First-principles data

Calculations on Pb₂Ca₆ON (211) [Fm3̄m] with r²SCAN yield a work function φ of 2.71 eV.

In the lab, Pb3Sr (P4/mmm) shows a volume of 30.84 Å³/atom (diffraction). Calculations on Pb₃Sr [R3̄m] with r²SCAN yield a mean atomic volume of 37.2 Å^3/atom.

Experimentally, LiNbO3 (R-3) has a highest zone-centre phonon of 738 cm⁻¹ (powder, Raman scattering). Calculations on ferroelectric lithium niobate [R3c] with HSE06 (remark: without LO-TO splitting) yield a highest Γ-point phonon frequency of 915 cm⁻¹.

With r²SCAN, we obtain for GdLu3O6 [Ia-3] an enthalpy of formation of -3.82 eV atom⁻¹.